Au8Fe3 (C2/m) was studied in r2SCAN meta-GGA, where its bulk modulus equals 154 GPa.
CuLaP (P6_3/mmc) was studied in PET-OMAD-S (machine-learned potential), where its bulk modulus equals 94 GPa.
delafossite CuMnO2 (R-3m) was studied in r2SCAN meta-GGA, where its volume equals 11.5 Å³/atom. When CuMnO2 (C2/m) is measured, the volume is 11.38 Å³/atom (diffraction).
AsCa4N2PZn2 (Pm) was studied in HSE06 hybrid DFT, where its volume equals 19.4 Å³/atom.
Within rVV10, Re3S4Se4Ti (P3m1) is found to have a volume of 20.1 Å³/atom.
B1 InN (-1.6% biaxial strain parallel to (001)) was studied in GFN1-xTB (tight binding), where its volume equals 14.0 Å³/atom. In experiments on unstrained InN (P63mc), the volume is 15.39 Å³/atom (diffraction).
Within GGA-PBEsol, B6Co21Mn2 (Fm-3m) is found to have a net magnetic moment of 0.85 μB/atom.
Within HSEsol, BaZn2Si (Cmcm) is found to have a theoretical band gap of 0.00 eV.
CaO3Ti (P4/mbm) was studied in HSE06+BSE, where its reflectance at 589 nm equals 18.46 % and its refractive index at 589 nm equals 2.507. In the lab, CaO3Ti (perovskite, orthorhombic, Pnma) shows a refractive index of 2.38 (at 589 nm).
Within HSE06 hybrid DFT, AlMo4Ti5 (P4/mmm) is found to have a volume of 15.8 Å³/atom.
Within HSE06 hybrid DFT, Mg2Al (C2/c) is found to have a formation energy of 0.02 eV/atom.
KMoBr6 (R-3m) was studied in HSE06 hybrid DFT (remark: doubtful: it relaxed to a cell whose proportions differ from the given one's by over 8%), where its theoretical band gap equals 1.29 eV.
Within GGA-PBEsol, Co2Fe9Pd (P4/mmm) is found to have a lowest optical phonon at the zone centre (negative if imaginary) of 134.3 cm⁻¹.
CaCu2Ga (R-3m) was studied in HSE06 hybrid DFT, where its elastic constant C13 equals 15.97 GPa, its elastic constant C33 equals 77.93 GPa, its elastic constant C44 equals 16.35 GPa, its Poisson's ratio (Hill average) equals 0.262, its longitudinal speed of sound in a polycrystal equals 4.399 km/s and its transverse speed of sound in a polycrystal equals 2.497 km/s.
Fe2NiPd (P4/mmm) was studied in r2SCAN meta-GGA, where its density of states within about 0.2 eV of the Fermi level equals 0.615 states/eV per atom, its spin polarisation near the Fermi level equals -54.32 %, its shear modulus (Hill average) equals 74.51 GPa, its Young's modulus (Hill average) equals 196.7 GPa, its elastic constant C11 equals 225.1 GPa and its elastic constant C12 equals 169.2 GPa.
AlIrU (P-62m) was studied in HSE06 hybrid DFT (remark: doubtful: it includes the strain energy of another functional's geometry), where its formation energy equals -1.02 eV/atom.
PS3F (Pc) (+1.2% biaxial strain in the (100) plane) was studied in rev-vdW-DF2, where its theoretical smallest direct gap equals 1.989 eV.
Within HSE06 hybrid DFT, ilmenite-type GeO3Zn (R-3) is found to have a volume of 9.9 Å³/atom.
Within N12-SX, Pd2S (P6_3/mmc) is found to have a density of states within about 0.2 eV of the Fermi level of 0.341 states/eV per atom.
FePt5 (C2/m) was studied in GGA-PBEsol (remark: doubtful: the run may have ended in a false, metastable or unconverged electronic or spin state), where its density equals 20.06 g/cm³, its mean distance to the nearest neighbour equals 2.655 Å, its lattice constant a equals 11.79 Å, its lattice constant b equals 2.727 Å, its lattice constant c equals 5.460 Å and its β of the conventional cell equals 103.4 °.
Cd3Mg2Te5 (I-4m2) was studied in mBEEF, where its volume equals 34.7 Å³/atom.
C28H18N2O2 (P2_1/c) (under an applied pressure of 3 GPa) was studied in r2SCAN+D3(BJ), where its volume equals 8.0 Å³/atom. In the lab, C28H18N2O2 (P21/c) at ambient pressure shows a volume of 9.75 Å³/atom (296 K, diffraction).
Bi4Br2CaO6 (I4/mmm) was studied in HSE06+D3(BJ), where its shear modulus (Hill average) equals 38.21 GPa, its Young's modulus (Hill average) equals 93.87 GPa, its elastic constant C11 equals 149.8 GPa, its elastic constant C12 equals 88.28 GPa, its elastic constant C13 equals 28.56 GPa and its elastic constant C33 equals 47.69 GPa.
PtTi7 (Fm-3m) was studied in PET-OMAD-S (machine-learned potential), where its elastic constant C11 equals 93.44 GPa, its elastic constant C12 equals 140.7 GPa and its elastic constant C44 equals 33.04 GPa.